DFT results

Formula & Space group & System & observed & Theory & Remark & Result \\
\hline
Mo4SSe4Te3 & P3m1 & neutral Se-on-Te antisite (site 1 of 3), 48-atom cell, from the pure elements & - & MACE-MPA-0+D3(BJ) (machine-learned potential) & - & formation energy -0.81 eV \\
NiCuSb2 (10-10) & P-3m1, no. 164 & slab thickness = 7.0 Å & - & PET-OMat-S (machine-learned potential) & - & surface energy 0.67 J/m2 \\
TiMoC2 & R-3m, no. 166 & chlorine on the carbon site, 1/14 substitution & - & r2SCAN meta-GGA & - & lattice constant a 3.104 Å; lattice constant c 15.32 Å; mean distance from the doped site to its 6 nearest neighbours 2.466 Å; change in volume per atom 4.360 % \\
Ni3AgCu2Sn2 & Cmmm & - & - & PW91 & - & density of states within about 0.4 eV of the Fermi level 0.510 states/eV per atom \\
TiP-type hafnium phosphide (11-20) & P6_3/mmc, no. 194 & slab thickness = 7.3 Å & - & GGA-PBEsol & - & work function 4.09 eV \\
SnSiGe2 (11-20) & R3m, no. 160 & H-passivated thin film, t = 4.2 Å & - & GGA-PBE & - & computed band gap 1.80 eV \\
InGaSeTe & R3m & under -1.5% of biaxial strain in the (0001) plane (on the ordered crystal's own axes) & - & PBE+D3(BJ) & - & computed widest gap near the Fermi level 0.638 eV; computed gap between filled and empty levels 0.638 eV \\
InGaN2 (100) & Pmn2_1, no. 31 & slab thickness = 8.4 Å & In0.5Ga0.5N (alloy, wurtzite, P63mc): band gap 1.75 eV (film, 295 K, optical absorption) & HSE06@PBE & - & computed smallest direct gap 1.851 eV \\
Hf2Ta3NbN6 & P-6m2, no. 187 & titanium on the niobium site, 1/4 substitution & - & PET-OMat-S (machine-learned potential) & - & substitution energy -1.17 eV \\
Cd5SeTe4 (010) & R3m, no. 160 & slab thickness = 6.9 Å & - & GGA-PBEsol & doubtful: it includes the strain energy of another functional's geometry & surface energy 0.29 J/m2 \\
Sb3AsTa4O16 & P2 & - & - & MACE-MPA-0 (machine-learned potential) & - & formation energy -2.39 eV/atom \\
Ta6Fe7 & R-3m, no. 166 & - & - & optB86b-vdW & - & net magnetic moment 0.59 μB/atom \\
LaIn2N3 & P-3m1, no. 164 & neutral vacant lanthanum site, 24-atom simulation cell, with respect to the elemental phases & - & PET-OMat-S (machine-learned potential) & - & formation energy 6.38 eV \\
FeB & Cmcm & (001) surface, 4.4 Å film & - & r2SCAN meta-GGA & doubtful: it includes the strain energy of another functional's geometry & surface energy 3.09 J/m2 \\
HfZrTi2Ge4Si4 & C2, no. 5 & - & - & GGA-PBE & - & volume 16.4 Å³/atom \\
Ga2SeS & P6_3mc, no. 186 & isolated sheet, layer count 1 & - & r2SCAN+D3(BJ) & doubtful & electron affinity 3.78 eV \\
ScBi2FeO6 & R3, no. 146 & neutral antisite iron on the bismuth sublattice (site 1 of 2), 30 atoms per supercell & - & PBE+U & - & net spin moment of the cell 20 μB; largest spin moment on one atom 4.138 μB \\
chalcopyrite CuInS2 & I-42d & (110) surface, 7.8 Å film & - & r2SCAN meta-GGA & - & mean distance to the nearest neighbour 2.297 Å; distance between the film's outermost nuclei 6.268 Å; shortest distance between two atoms 2.201 Å \\
Li2TaNbO6 & Amm2, no. 38 & - & - & GGA-PBEsol & - & computed band gap 3.41 eV \\
AlIn2F9 & P-3m1 & - & - & GGA-PBEsol & - & elastic Debye temperature 448.7 K \\
HfZr2N3 & C2/m & (010) surface, 9.6 Å film & - & r2SCAN meta-GGA & - & work function 2.95 eV \\
delafossite AuAlO2 (11-20) & R-3m, no. 166 & slab thickness = 4.3 Å & - & GGA-PBEsol & - & computed band gap 0.82 eV \\
MnFeIn4O8 & F-43m, no. 216 & - & - & SevenNet-0 (machine-learned potential) & not the ground state & volume 13.6 Å³/atom \\
skippenite (Bi2Se2Te) & R-3m, no. 166 & isolated sheet, layer count 1 & - & DFT-LDA & - & formation energy -0.19 eV/atom \\